Computed values

Formula, Symmetry, System, Functional, Remark, Result, experiment
Ca2Pt6Si, "C2/m, no. 12", -, r2SCAN, -, volume 17.6 Å³ per atom, -
C6F6, "P21/c, no. 14", -, r2SCAN+D4, -, theoretical band gap 3.66 eV, "C6F6 (fluorographene): optical gap 3.8 eV (298 K, sheets dispersed in acetone, band-to-band emission peak, photoluminescence)"
C26H12Te8, P-1, -, rVV10, -, volume 16.0 Å³ per atom, -
MgAg2SnSe4, "I-42m, no. 121", biaxially strained by +0.75% in the (110) plane, PBEsol, -, theoretical band gap 0.00 eV, -
Zr5Si4, R-3m, +0.75% biaxial strain in the (0001) plane, WC, -, density of states within about 0.2 eV of the Fermi level 0.358 states/eV per atom, -
neon, "Fm-3m, no. 225", -, r2SCAN, -, mean electron mass 0.77 electron masses, "Ne (solid, Fm-3m): electron mass 0.5 m_e (from Wannier series of CH3I impurity, impurity exciton spectra)"
B2 IrAl, Pm-3m, "+1.5% biaxial strain in the (111) plane, other dimensions held", r2SCAN+rVV10, doubtful, mean Fermi velocity 4.342 10⁵ m/s, -
C16H10ZnN4O2, P-1, -, r2SCAN, doubtful, mean electron mass 5.30 electron masses, -
La3Cu2, "I4/mmm, no. 139", -, HSE06, -, volume 27.9 Å³ per atom, -
HfZr2Ag3, "I4/mmm, no. 139", -, PET-OMAD-S (machine-learned potential), -, lowest optical phonon at the zone centre (negative if imaginary) 63.55 cm⁻¹, -
Si2Te5, "C2/m, no. 12", -, PET-MAD-S 1.6 (machine-learned potential), -, energy of formation 0.07 eV per atom, -
La2STeH2, "P-3m1, no. 164", -, MS1, -, volume 20.4 Å³ per atom, -
HfZrN2, P-6m2, started as P-6m2, r2SCAN, -, volume 11.8 Å³ per atom, -
sodium hexafluoroscandate, "Fm-3m, no. 225", -, WC, -, volume 14.5 Å³ per atom, Na3ScF6 (P21/c): volume 13.20 Å³/atom (diffraction)
RuCo2NiPtAl5, Amm2, -, PBEsol, -, energy of formation -0.70 eV per atom, -
Al2BiSbO8, "Immm, no. 71", -, MACE-MPA-0 (machine-learned potential), without LO-TO splitting, top optical phonon 710 cm⁻¹, -